Calculated properties

According to GFN1-xTB (tight binding), ordered Ge₀.₂₅Si₀.₇₅ [No. 42] (-1% uniaxial deformation along [001]) (remark: without LO-TO splitting) has a highest phonon wavenumber at q = 0 (without LO–TO splitting) of 447 cm-1. Experiment gives Ge0.25Si0.75 (diamond-type random alloy, Fd-3m) a highest zone-centre phonon of 502 cm⁻¹ (film, 300 K, Raman scattering). At the vdW-DF-C09 level, H₁₂CuGeN₂O₆ [No. 2] shows a maximum atom-resolved spin moment of 0.562 Bohr magnetons. At the DFT-r2SCAN level, W₂ZnMgO₈ [No. 3] (remark: doubtful: it includes the strain energy of another functional's geometry) shows a heat of formation of -2.41 eV/atom. At the DFT-r2SCAN level, Mn2FeNi3 [Pmmm] (-3% uniaxial strain along [100]) shows an electronic density of states near the Fermi level (within about 0.2 eV) of 0.748 states/eV per atom, a near-EF spin polarization of -30.52 % and a maximum atom-resolved spin moment of 3.266 Bohr magnetons. According to PET-OMat-S (machine-learned potential), InAlAsBi [No. 25] has a B0 of 43 GPa. At the PET-MAD-S 1.6 (machine-learned potential) level, WTeSO9 [P3m1] shows a frequency of the lowest Γ-point optical mode (negative values denote imaginary frequencies) of -198.5 cm-1. According to GW (G₀W₀@PBEsol), hexagonal La₂O₃ has a calculated lowest direct band-gap energy E_dir of 5.515 eV. Experimentally, La2O3 (C-form, Ia-3) has an optical gap of 5.6 eV (film, onset of strong absorption, UV absorption edge). According to vdW-DF-C09, TiMgK₂O₄ [No. 25] (remark: doubtful) has an average electron effective mass of 1.40 mₑ. According to DFT-r2SCAN, ordered Ta₀.₂₅Nb₀.₇₅Se₂ [No. 10] has an electronic density of states near the Fermi level (within about 0.4 eV) of 0.611 states/eV per atom. According to DFT-PBE, SiSn [C2/c] (-1% biaxial strain in the (001) plane) (remark: without LO-TO splitting) has a highest phonon wavenumber at q = 0 (without LO–TO splitting) of 464 cm-1. According to GW (G₀W₀@PBE), AlYN₂ [No. 123] has a calculated VBM–CBM gap of 0.91 eV. According to DFT-r2SCAN, Ga₃NPAs [No. 156] has a volume per atom of 18.0 Å³ per atom.